AsGaIrO₃Sr₂ (space group P4/nmm) by r2SCAN => calculated VBM–CBM gap 0.00 eV
Be$_{2}$NiO$_{3}$ (space group Cmc2$_{1}$, orthorhombic) by r2SCAN => calculated VBM–CBM gap 2.02 eV
AlSiS$_{3}$ (space group R$\bar{3}$, rhombohedral) by HSE06 => calculated VBM–CBM gap 3.34 eV
K$_{5}$AlO$_{4}$ (space group Pca2$_{1}$, orthorhombic) by HSE06 => calculated VBM–CBM gap 3.77 eV
MgTe$_{2}$ (space group Pnnm, orthorhombic) by HSE06 => calculated VBM–CBM gap 1.40 eV
Ag3Ir5S9 (space group C2/m) by HSE06 => calculated VBM–CBM gap 1.76 eV
BeB$_{4}$S$_{7}$ (space group C2, monoclinic) by r2SCAN => calculated VBM–CBM gap 2.53 eV
Li$_{6}$Cu$_{16}$Si$_{7}$ (space group Fm$\bar{3}$m, cubic) by r2SCAN => calculated VBM–CBM gap 0.00 eV
ZrSnO$_{3}$ (space group R$\bar{3}$, rhombohedral) by r2SCANh => calculated VBM–CBM gap 3.18 eV
RbRaYWO6 (space group F-43m) by HSE06 => calculated VBM–CBM gap 3.91 eV
(CF4)(NOF3) (space group R3m) by HSE06 => calculated VBM–CBM gap 8.09 eV
Cu2O (space group Pn-3m) by DD-r2SCANH with spin-orbit coupling => calculated VBM–CBM gap 1.75 eV [expt.: band gap 2.1 eV (direct)]
Tl$_{2}$VO$_{3}$ (space group Pm, monoclinic) by r2SCAN+U => calculated VBM–CBM gap 0.99 eV
LaGd$_{4}$Y$_{3}$O$_{8}$Te$_{2}$F$_{4}$ (space group P4mm, tetragonal) by HSE06 => calculated VBM–CBM gap 1.98 eV
K$_{2}$PdV$_{2}$O$_{7}$ (space group C2/c, monoclinic) by HSE06 => calculated VBM–CBM gap 3.01 eV
MgAl$_{2}$S$_{4}$ (space group Imma, orthorhombic) by HSE06 => calculated VBM–CBM gap 4.16 eV [expt.: MgAl2S4 (Pnma): band gap 4.14 eV (single crystal, 300 K, optical energy gap)]
Lu2PdSi3 (space group P63/mmc) by r2SCAN => calculated VBM–CBM gap 0.00 eV
Cs$_{3}$As$_{4}$P$_{3}$ (space group R3, rhombohedral) by DD-r2SCANH with spin-orbit coupling => calculated VBM–CBM gap 2.06 eV
AcPaO$_{4}$ (space group R$\bar{3}$m, rhombohedral) by HSE06 => calculated VBM–CBM gap 4.85 eV
In$_{2}$Se$_{3}$ (space group R$\bar{3}$m, rhombohedral) by HSE06+D3 => calculated VBM–CBM gap 0.40 eV [expt.: band gap 1.31 eV (β)]
TlIn$_{5}$P$_{6}$ (space group P31m, trigonal) by G0W0 with spin-orbit coupling => calculated VBM–CBM gap 1.09 eV
ZnIn$_{2}$SnAs$_{4}$ (space group I$\bar{4}$2m, tetragonal) by HSE06 => calculated VBM–CBM gap 0.38 eV
CrRh$_{3}$O$_{6}$ (space group R3, rhombohedral) by HSE06 => calculated VBM–CBM gap 2.78 eV
Ga$_{2}$Se$_{3}$ (space group I$\bar{4}$2d, tetragonal) by HSE06 => calculated VBM–CBM gap 1.82 eV [expt.: Ga2Se3 (phase not stated): band gap 2.0 eV]